| compound | symmetry | observed | theory | result |
|---|---|---|---|---|
| K₂Si₂O₅ | C2/c | - | hybrid DFT (HSE06) | calculated min. direct gap 5.92 eV |
| C₆H₅N₃ | Pna2₁ | - | hybrid DFT (HSE06) | calculated min. direct gap 4.47 eV |
| Hg2Cd2ZnTe5 | I-4m2 | - | hybrid DFT (HSE06) | calculated min. direct gap 0.81 eV; calculated E_gap with SO coupling 0.52 eV |
| alpha-AgGaO2 | R-3m | band gap = 2.4 eV (α); AgGaO2 (Pna21): band gap = 2.19 eV (powder) | hybrid DFT (HSE06) | calculated min. direct gap 3.42 eV; calculated E_gap with SO coupling 2.01 eV |
| Cu2ZnSiTe2Se2 | C2 | - | hybrid DFT (HSE06) | calculated min. direct gap 1.39 eV; calculated E_gap with SO coupling 1.24 eV; mass per unit volume 5.46 g/cm3; energy relative to competing phases 16 meV atom⁻¹ |
| Bi₃AsTe₆ | R3m | - | hybrid DFT (HSE06) | calculated min. direct gap 0.68 eV |
| Ca4Nb2O9 | P21/c | - | hybrid DFT (HSE06) | calculated min. direct gap 4.99 eV |
| rock-salt MgS | Fm-3m | density = 2.68 g/cm³ (cubic, theoretical density) | HSE06+D3 | calculated min. direct gap 5.28 eV; mass per unit volume 2.80 g/cm3; energy relative to competing phases -847 meV atom⁻¹ |